Task: estimate the DFT-PBEsol result for ZnHf (Pm-3m, #221).
Answer: bulk elastic modulus 128 GPa

Task: estimate the DFT-r2SCAN result for TaPdO4 (Cmmm, #65).
Answer: bulk elastic modulus 186 GPa

Task: estimate the DFT-r2SCAN result for PbZr16C8Te7 (P-6m2, #187).
Answer: bulk elastic modulus 140 GPa

Q: What does DFT-r2SCAN give for SnMg3Li2P4 (I-42m, #121)?
A: The bulk elastic modulus is 56 GPa.

Experiment gives PbO (phase not stated) a bulk modulus of 23.1 GPa.
Q: What does r2SCAN+rVV10 give for PbO (Ibam)?
A: The bulk elastic modulus is 29 GPa.

Task: estimate the DFT-r2SCAN result for W7Ba9O27 (R-3m, #166).
Answer: bulk elastic modulus 132 GPa

Task: estimate the r2SCAN+U+rVV10 result for Cu7La10O22 (Cmmm, #65).
Answer: bulk elastic modulus 142 GPa

Experiment gives Ga2S3 (Cc) a bulk modulus of 47 GPa (powder, high-pressure X-ray diffraction).
Task: estimate the r2SCAN+rVV10 result for Ga2S3 (P21, #4).
Answer: bulk elastic modulus 29 GPa

Task: estimate the r2SCAN+rVV10 result for KTmZrSe4 (P2/c).
Answer: bulk elastic modulus 30 GPa

Q: What does DFT-r2SCAN give for YIrC4N4 (I4/m, #87)?
A: The bulk elastic modulus is 13 GPa.

Task: estimate the DFT-r2SCAN result for Mo16N21 (P-62m, #189).
Answer: bulk elastic modulus 331 GPa

Q: What does r2SCAN+rVV10 give for CdBaSiTe4 (Ama2, #40)?
A: The bulk elastic modulus is 25 GPa.

Task: estimate the DFT-r2SCAN result for CaB2O2(OH)4 (C2/c).
Answer: bulk elastic modulus 77 GPa

Q: What does r2SCAN+D4 give for HfCl2 (P63/mmc, #194)?
A: The bulk elastic modulus is 37 GPa.

Q: What does DFT-r2SCAN give for Cu3Bi2LaO3Se3 (Pmmn, #59)?
A: The bulk elastic modulus is 83 GPa.

Q: What does DFT-r2SCAN give for WCr2Lu2O12 (Fddd, #70)?
A: The bulk elastic modulus is 77 GPa.

Task: estimate the DFT-r2SCAN result for Sn3Ga16Zn5As24 (P2, #3).
Answer: bulk elastic modulus 69 GPa

Task: estimate the DFT-r2SCAN result for SnCa2Ge3O9 (P-1, #2).
Answer: bulk elastic modulus 58 GPa

Q: What does DFT-r2SCAN give for AlScCaSiO6 (P21/c, #14)?
A: The bulk elastic modulus is 117 GPa.

Task: estimate the DFT-PBEsol result for Ca3Sc4O9 (C2/m).
Answer: bulk elastic modulus 151 GPa

Task: estimate the DFT-r2SCAN result for Ga2Pd2Pr (P4/nmm, #129).
Answer: bulk elastic modulus 112 GPa

Q: What does DFT-r2SCAN give for La4Si2PO8Cl (P21/m, #11)?
A: The bulk elastic modulus is 77 GPa.

Task: estimate the DFT-r2SCAN result for Fe2Si (P-3m1, #164).
Answer: bulk elastic modulus 242 GPa

Task: estimate the r2SCAN+rVV10 result for Sr12AgTl11Br24Cl12 (Cm, #8).
Answer: bulk elastic modulus 24 GPa